DFT results

Ti2MoAlN2 (Imm2) by HSE -> volume 11.9 Å³ per atom
monoclinic SnHf4O9 (C2) by optB86b-vdW -> volume 15.8 Å³ per atom
wurtzite CdS, +3% [0001] uniaxial strain by r2SCAN+D3(BJ) -> volume 25.2 Å³ per atom [experiment: unstrained CdS (P63mc): volume 25.12 Å³/atom (diffraction)]
rhombohedral TiZrC2 (R-3m) by HSE -> volume 11.5 Å³ per atom